Calculated properties

[PBEsol] CdS (cadmium sulfide) [P6_3mc] (remark: without LO-TO splitting): highest zone-center phonon frequency = 296 cm-1; vs experiment: CdS (F-43m): highest zone-centre phonon 246 cm⁻¹ (film, 4.1 nm, 100 K, in situ resonant Raman)
[PBEsol] InAlN2 [P3m1], on the lattice of InGaN2 (remark: without LO-TO splitting): highest zone-center phonon frequency = 671 cm-1